Computed values

Q: What does PET-OMAD-S (machine-learned potential) give for δ-titanium hydride (remark: without LO-TO splitting)?
A: The highest Γ-point phonon frequency is 1328 cm⁻¹.

Q: What does PET-OMAD-S (machine-learned potential) give for Ca2Sb (I4/mmm, #139) (remark: without LO-TO splitting)?
A: The highest Γ-point phonon frequency is 224 cm⁻¹.

Task: estimate the PBEsol result for rutile osmium dioxide (remark: without LO-TO splitting).
Answer: highest Γ-point phonon frequency 742 cm⁻¹
Measurements on it find a highest zone-centre phonon of 725 cm⁻¹ (single crystal, 295 K, Raman).

Q: What does SCAN give for BAl2P2As (I-4m2, #119) (remark: without LO-TO splitting)?
A: The highest Γ-point phonon frequency is 650 cm⁻¹.

Q: What does PET-OMAD-S (machine-learned potential) give for CuAu-ordered GaAlAs2 (P-4m2) (remark: without LO-TO splitting)?
A: The highest Γ-point phonon frequency is 358 cm⁻¹.

Task: estimate the PET-OMAD-S (machine-learned potential) result for NbRh3 (Pm-3m) (remark: without LO-TO splitting).
Answer: highest Γ-point phonon frequency 214 cm⁻¹

Task: estimate the PBE result for L12 Ni3Ge (under 12 GPa pressure) (remark: without LO-TO splitting).
Answer: highest Γ-point phonon frequency 317 cm⁻¹

Task: estimate the r²SCAN result for Mg3InC (Pm-3m, #221) (remark: without LO-TO splitting).
Answer: highest Γ-point phonon frequency 511 cm⁻¹